crystal & space group & system & theory & average volume per atom [Å^3/atom] & observed \\
\hline
TiTaWMo & Cmm2 & +0.8% biaxial strain in the (010) plane & GGA-PBE & 17 & - \\
MgSeO4 & Cmcm, orthorhombic & - & SevenNet-l3i5 (machine-learned potential) & 13 & - \\
ω-Ta & P6/mmm & - & GGA-PBEsol & 18 & Ta (P-421m): volume 18.41 Å³/atom (diffraction) \\
hexagonal La2O3 & P-3m1, trigonal & - & SevenNet-0 (machine-learned potential) & 17 & La2O3 (Ia-3): volume 18.62 Å³/atom (diffraction) \\
Cd2Sc2InGaO8 & C2/m, monoclinic & (010) in-plane biaxial strain of -3% & PET-OMat-S (machine-learned potential) & 13 & - \\
Na2TaNbO6 & R3, rhombohedral & - & GGA-PBE & 12 & - \\
GeSb2S4 & I-4m2, tetragonal & - & r²SCAN & 23 & - \\
BaPbZr2O6 & Pmm2 & - & PET-OMat-S+D3(BJ) (machine-learned potential) & 15 & - \\